Computed values

NaI (Fm-3m) / PBE+D3(BJ) (remark: doubtful; without LO-TO splitting) / top zone-centre optical mode: 141 cm-1; vs experimental value: NaI (Fm-3m): highest zone-centre phonon 115 cm⁻¹ (film, far-infrared transmission)
AgBiCl₄ (C2/m) / optB88-vdW (remark: without LO-TO splitting) / top zone-centre optical mode: 241 cm-1
lead(II) selenide, two-dimensional crystal, -1% biaxial strain in its plane / DFT-LDA (remark: without LO-TO splitting) / top zone-centre optical mode: 172 cm-1
rutile stannic oxide (P4₂/mnm), -0.8% uniaxial strain along [001] / optB88-vdW (remark: without LO-TO splitting) / top zone-centre optical mode: 704 cm-1; vs experimental value: unstrained SnO2 (P42/mnm): highest zone-centre phonon 781 cm⁻¹ (Raman)
L12 NbRu₃, -2.4% biaxial strain in the (001) plane, other dimensions held / PBE+D3(BJ) (remark: without LO-TO splitting) / top zone-centre optical mode: 246 cm-1
ZrTiO4 (Cmmm), +1.6% biaxial strain in the (100) plane / rigid-ion Morse (force field) (remark: without LO-TO splitting) / top zone-centre optical mode: 882 cm-1; vs experimental value: unstrained ZrTiO4 (alloy, Pbcn): highest zone-centre phonon 799 cm⁻¹ (Raman spectroscopy)
NbMo (R3̄m) / DFT (PBE) (remark: without LO-TO splitting) / top zone-centre optical mode: 222 cm-1
Mg₂Zn₂S₃Se (P3m1), +1.6% biaxial strain in the (0001) plane, other dimensions held / DFT (PBEsol) (remark: without LO-TO splitting) / top zone-centre optical mode: 362 cm-1
Zn₃S₂Se (Imm2), -3% biaxial strain in the (010) plane / DFT (PBEsol) (remark: without LO-TO splitting) / top zone-centre optical mode: 338 cm-1
GaNbC₂ (P6₃mc), +3% biaxial strain in the (11-20) plane / DFT (PBEsol) (remark: without LO-TO splitting) / top zone-centre optical mode: 768 cm-1
ordered Si₀.₆₂₅Ge₀.₃₇₅ (P4̄3m), -0.75% uniaxial strain along [110] / DFT (PBEsol) (remark: without LO-TO splitting) / top zone-centre optical mode: 470 cm-1
cubic boron monoarsenide (F4̄3m), +3.38% shear strain between [001] and [110] / GFN1-xTB (tight binding) (remark: without LO-TO splitting) / top zone-centre optical mode: 720 cm-1; vs experimental value: unstrained BAs (zinc blende, F-43m): highest zone-centre phonon 698 cm⁻¹ (single crystal, 294 K, Raman spectroscopy)